We ran LDA on cubic potassium bismuthide in Fm3̄m (under 0.5 GPa pressure) and found that its volume per atom is 34.9 Å³/atom. In experiments on K3Bi (P63/mmc) at ambient pressure, the volume is 45.17 Å³/atom (diffraction). We ran SCAN on monoclinic titanium aluminide (TiAl) in P2/m and found that its calculated bandgap energy is 0.00 eV. When TiAl (phase not stated) is measured, the band gap is 0 eV (metallic, no gap). When trigonal SrAs₂O₆ in P3̄1m is calculated with HSE06@PBE, the calculated bandgap energy is 5.31 eV. When half-Heusler ScNiSb (uniaxial strain ε = +2.4% along [001]) is calculated with PBEsol (remark: without LO-TO splitting), the top zone-centre optical mode is 248 cm⁻¹.